Computed values

Heusler ScCo<sub>2</sub>Sn was studied in PBE, where its maximum local magnetic moment equals 0.68 μ_B, its saturation magnetic polarisation J<sub>s</sub> equals 0.21 T, its magnitude of the spin polarisation P at the Fermi energy equals 78 % and its energy of the lowest non-ferromagnetic order relative to the ferromagnetic state equals 17 meV per magnetic atom. As measured, it has an ordered moment of 0.55 μB (for Co, magnetization at 5 K) and a saturation moment per atom of 0.255 μB (at 4.2 or 5 K).
SrMgSiSe<sub>4</sub> in I-4, tetragonal was studied in PBE, where its calculated band-gap energy equals 1.9 eV.
Within r2SCAN, AuCrTe<sub>4</sub> in P2/m, monoclinic is found to have a crystal density of 7.32 g/cm³, an E<sub>hull</sub> (compound itself excluded from the hull) of -23 meV/atom, a cohesive energy of 2.92 eV per atom and an electronic DOS g(E<sub>F</sub>) of 0.09 per eV per atom.
Within r2SCAN, RbAuS in Pmma, orthorhombic is found to have a magnetic moment of 0.0 μB per atom.
Within r2SCAN, ordered CuTa<sub>0.5</sub>Nb<sub>0.5</sub>O<sub>3</sub> in R-3, rhombohedral is found to have a magnetic moment of 0.0 μB per atom.
Within r2SCAN, HoThAsS in P4/mmm, tetragonal is found to have a crystal density of 8.75 g/cm³, an E<sub>hull</sub> (compound itself excluded from the hull) of 41 meV/atom and an electronic DOS g(E<sub>F</sub>) of 0.52 per eV per atom.
AsCl<sub>3</sub> in P2<sub>1</sub>2<sub>1</sub>2<sub>1</sub>, orthorhombic was studied in r2SCAN+rVV10, where its crystal density equals 2.75 g/cm³, its E<sub>hull</sub> (compound itself excluded from the hull) equals -297 meV/atom and its cohesive energy equals 2.65 eV per atom.
Within PET-OMat, harmonic, on a structure that the potential relaxed and DFT didn't, Sr<sub>3</sub>Ir<sub>2</sub>O<sub>9</sub> in R-3m, rhombohedral is found to have a lowest Γ-point optical phonon frequency from a machine-learned potential (negative if imaginary) of -133 cm-1, a highest Γ-point phonon frequency without LO-TO splitting (machine-learning potential) of 737 cm-1, a MLIP-predicted frequency of the softest cell-doubling mode (negative for an unstable mode) of -122 cm-1, a wavenumber of the largest imaginary mode from a machine-learned force field (written as negative, 0 if absent) of -133 cm-1 and a maximum phonon frequency (machine-learning potential) of 741 cm-1.
Within r2SCAN+U+rVV10, KNiCl<sub>3</sub> in P6<sub>3</sub>/mmc, hexagonal is found to have a V/N of 23 Å3/atom. As measured, KNiCl3 (P63cm) has a volume of 23.80 Å³/atom (diffraction).
Within r2SCAN+rVV10, TlHg<sub>2</sub>Br<sub>5</sub> in P2<sub>1</sub>/m, monoclinic is found to have a bulk modulus B<sub>0</sub> of 16 GPa.
Within r2SCAN, ScVW2B6 in Amm2 is found to have a calculated band-gap energy of 0.0 eV.
MgNiF<sub>6</sub> in R-3, rhombohedral (compare: mixture) was studied in PBE, where its V<sub>atom</sub> (PBE) equals 11.88 Å3/atom and its ΔE<sub>f</sub> (PBE) equals -2.202 eV per atom.
Within r2SCAN, Mn<sub>2</sub>Ni<sub>2</sub>N in P4/mmm, tetragonal is found to have a V/N of 11 Å3/atom.
Within r2SCAN, Pd<sub>4</sub>Pt<sub>3</sub>Cu<sub>4</sub> in C2/m, monoclinic is found to have a crystal density of 13.72 g/cm³ and an electronic DOS g(E<sub>F</sub>) of 0.77 per eV per atom.
Within r2SCAN+rVV10, K11Nb11V6O48 in P-3m1 is found to have a ΔE<sub>f</sub> of -2.7 eV per atom.
PbCeBr<sub>6</sub> in P-31c, trigonal was studied in r2SCAN+rVV10, where its V/N equals 35 Å3/atom.